When wolframite-type InO4Ta (+0.5% uniaxial deformation along [010]) is calculated with r2SCAN, the calculated Eg^dir is 4.461 eV.
When FGeLaN2 in Cmcm is calculated with r2SCAN, the hole effective mass mh* harmonically averaged over directions is 0.843 m_e and the ω_max(Γ) of the simulation cell is 978.5 1/cm.
When GeSi3TiW in P4/mmm is calculated with vdW-DF-cx, the mean density of states in a window of roughly ±0.4 eV centred on EF is 0.354 states/eV per atom.
We ran PBEsol on RhAu2Zn3 in P4/mmm and found that its K0 is 157 GPa.
When Mg2Cd2STe3 in Cm (at 0.5 GPa) is calculated with HSEsol, the calculated Eg^dir is 2.076 eV.
When ZrTiGe2Sb2 in P4mm is calculated with PET-MAD-S 1.6 (machine-learned potential), the Hill-averaged shear modulus GH is 71.29 GPa, the isotropic Young's modulus in the Voigt–Reuss–Hill (VRH) scheme is 168.7 GPa, the elastic stiffness c11 is 147.7 GPa, the elastic stiffness c12 is 61.85 GPa, the elastic stiffness c13 is 47.29 GPa and the elastic stiffness c33 is 194.0 GPa.
When Be2LiNaP2 in P-3m1 is calculated with PBEsol, the enthalpy of formation is -0.50 eV/atom.
We ran LDA on CuTa in P-6m2 (in the TaAl lattice) and found that its ab-plane ρ × λ is 11.14 10⁻¹⁶ Ω m² and its out-of-plane (c-axis) ρλ product is 10.62 10⁻¹⁶ Ω m².
We ran BEEF-vdW on NaBeSb in P63/mmc and found that its V/N is 23.6 Å³ per atom. Experiment gives NaBeSb (P63/mmc) a volume of 23.10 Å³/atom (diffraction).
We ran Stillinger-Weber (force field) on CdHgSeTe3Zn2 in Cm ((001)-plane biaxial strain: -1%) and found that its elastic strain energy is 1.242 meV/atom and its half-trace of the in-plane stress tensor (compression negative) is -0.672 GPa.
We ran MACE-MPA-0 (machine-learned potential) on Al5CoRh4 in P4/m (remark: without LO-TO splitting) and found that its highest phonon wavenumber at q = 0 (without LO–TO splitting) is 344 1/cm.
When Ba4BiO10P3 in P1 is calculated with HSE06, the calculated E_gap is 3.55 eV.
We ran HSE06 on Be4Mg2S3Se3 in P3m1 and found that its V/N is 18.4 Å³ per atom.
We ran HSE06 on CoZr5 in P4/mmm (+4.5% shear, axes [100] and [001]) and found that its mean density of states in a window of roughly ±0.2 eV centred on EF is 0.782 states/eV per atom, its elastic strain energy is 6.589 meV/atom and its shearing stress (τ) is 2.332 GPa.
When ClScSe in Pmmn is calculated with LDA (remark: doubtful), the hole effective mass mh* harmonically averaged over directions is 0.471 m_e.
When CdSnTe4Zn2 in I-4 (ε = +1.5% along [001], all other strain components zero) is calculated with r2SCAN, the elastic strain energy is 1.035 meV/atom and the longitudinal stress in uniaxial tension (+) or compression (−) is 0.647 GPa.
We ran PBEsol on GeO3Zn ilmenite ((11-20)-plane biaxial strain: -1.5%) (remark: without LO-TO splitting) and found that its highest phonon wavenumber at q = 0 (without LO–TO splitting) is 699 1/cm.
When CdMg4O6Zn in P-3m1 (-2.4% uniaxial deformation along [0001]) is calculated with PBEsol (remark: doubtful: the k-mesh, or the interpolation on it, may be too coarse), the lattice contribution to the c-axis thermal conductivity at 300 K is 6.750 W/m-K.
We ran PBEsol on Cu2Nb6NiPt3 in C2/m and found that its V/N is 15.1 Å³ per atom.
We ran HSE06 on ordered Mg0.2Zn0.8O in R3m and found that its calculated Eg^dir is 2.708 eV and its hole effective mass mh* harmonically averaged over directions is 0.829 m_e. As measured, Mg0.2Zn0.8O (alloy, Fm-3m) has a smallest direct gap of 4.73 eV (film, abstract says band gap).
When CoDySi3 in I4mm is calculated with HSE06, the calculated E_gap is 0.00 eV.
When CdPd2Y in P63/mmc (pressurized to 9 GPa) is calculated with PBEsol, the mean density of states in a window of roughly ±0.2 eV centred on EF is 0.474 states/eV per atom.
When Ge3Pb2C3 in Fmm2 is calculated with PBEsol, the min. optical phonon freq. at Γ (imag. as negative) is 72.55 1/cm.
When BiGaO4 in Cmmm (+2.25% shear, axes [100] and [001]) is calculated with BEEF-vdW (remark: without LO-TO splitting), the highest phonon wavenumber at q = 0 (without LO–TO splitting) is 638 1/cm.